Calculated properties

According to r²SCAN+D3(BJ), As1 Cu2 S8 Sb1 (C2, no. 5) (cell parameters taken from Cu$_2$SbPS$_8$) has a minimum optical phonon frequency ω$_{min}$ at the Γ point (imaginary modes negative) of 50.30 cm⁻¹. At the HSE06 level, NiAs-type ScTe (+3% axial strain along [11$\bar{2}$0] at fixed cross-section) (remark: without LO-TO splitting) shows an ω$_{max}$(Γ) of 204 cm⁻¹. At the r²SCAN+D3(BJ) level, the lithium scandium oxide LiScO$_2$ (I$\bar{4}$2d, no. 122) shows a computed band gap E$_g$ of 5.1 eV. According to BEEF-vdW, Ca2P2O7 (C2/m) has a volume per atom of 14 Å³ per atom. Experiment gives Ca2P2O7 (P41) a volume of 12.27 Å³/atom (diffraction). According to MACE-MPA-0 (machine-learned potential), alpha-Ta$_2$C ((11$\bar{2}$0) biaxial strain, ε = +1.6%) has a minimum optical phonon frequency ω$_{min}$ at the Γ point (imaginary modes negative) of 102.5 cm⁻¹. According to evGW0@PBEsol, O3 Te1 (R$\bar{3}$c, no. 167) has a computed band gap E$_g$ of 3.3 eV. In the lab, it shows a band gap of 3.25 eV (VF3-type rhombohedral (phase I, beta-O3 Te1), powder). At the PBEsol level, intermetallic MnRu$_2$Bi (Fm$\bar{3}$m, no. 225) shows a C12 of 156.7 GPa, a C44 of 94.31 GPa, a maximum local spin moment of 3.571 μ_B, a ν$_{VRH}$ of 0.323, a polycrystalline longitudinal elastic wave velocity v$_l$ of 4.919 km/s and a transverse sound velocity v$_t$ of the polycrystalline aggregate of 2.513 km/s. According to LDA, C3 Si4 Sn3 (R3m, no. 160) ((0001) biaxial strain, ε = +3%) (remark: doubtful) has an average DOS within approximately ±0.2 eV of the Fermi level of 0.154 states/eV per atom. At the PBEsol level, Cs2 Na2 S1 Te1 (P4mm, no. 99) shows a computed band gap E$_g$ of 2.1 eV. According to LDA, Bi2H2ClI3 (P3m1) has a volume per atom of 25 Å³ per atom. At the rVV10 level, the scandium aluminum chloride ScAlCl$_6$ (C2, no. 5) (remark: doubtful) shows a hole effective mass m$_h$* harmonically averaged over directions of 1.560 m_0. At the PET-OMat-S (machine-learned potential) level, C1 Hf3 N3 Ti1 (P3m1, no. 156) (remark: without LO-TO splitting) shows an ω$_{max}$(Γ) of 693 cm⁻¹. At the TM level, the zirconium niobium carbide Zr$_2$NbC$_2$ (C2/c, no. 15) (remark: doubtful: it includes the strain energy of another functional's geometry) shows a heat of formation of -0.8 eV atom⁻¹. According to BEEF-vdW, Ag1 Na1 Rb2 Se4 Ti1 (C222, no. 21) has a volume per atom of 33 Å³ per atom. According to revTPSS, Zr2Ti3Ir (R-3m) has an average DOS within approximately ±0.2 eV of the Fermi level of 1.119 states/eV per atom. According to AM05, intermetallic VRuFe$_4$ (F$\bar{4}$3m, no. 216) (remark: doubtful) has an average DOS within approximately ±0.2 eV of the Fermi level of 1.472 states/eV per atom, a spin polarization around the Fermi energy of -15.65 % and a maximum local spin moment of 1.903 μ_B. At the GW (G0W0@HSE06) level, Mo3S5Se (P3m1) shows a computed band gap E$_g$ of 1.2 eV. At the r²SCAN level, the cesium cadmium oxide Cs$_2$CdO$_2$ (I4/mmm, no. 139) shows a volume per atom of 29 Å³ per atom. At the MACE-MPA-0 (machine-learned potential) level, Co5Al (Cmmm) shows a heat of formation of -0.1 eV atom⁻¹. According to r²SCAN+D3(BJ)-ATM, ordered Zn$_{0.5}$Hg$_{0.5}$S (Pmn2$_1$, no. 31) has a hole effective mass m$_h$* harmonically averaged over directions of 0.446 m_0, a highest Gamma-point phonon wavenumber of the calculated cell of 324.6 cm⁻¹ and a ΔH$_{mix}$ relative to ZnS (P42/mnm) and HgS (P42/mnm) of 29.53 meV atom⁻¹. At the OFR2 level, Pt1 S1 Se5 Sn2 (Cm, no. 8) (remark: doubtful) shows an electron effective mass of 0.50 m_0. At the r²SCAN+rVV10 level, ordered ZnSe$_{0.125}$Te$_{0.875}$ (P3m1, no. 156) shows a computed band gap E$_g$ of 1.2 eV. According to LDA, AuGaSe2 (P42/m) (+2% biaxial strain in the (110) plane) has a strain-induced change in total energy of 2.759 meV atom⁻¹ and a ⟨σ$_∥$⟩ (tension positive) of 0.869 GPa. At the HISS level, intermetallic Sr$_2$BaAl (P4mm, no. 99) (cell parameters taken from Sr$_2$CaAl) shows a minimum optical phonon frequency ω$_{min}$ at the Γ point (imaginary modes negative) of 56.72 cm⁻¹.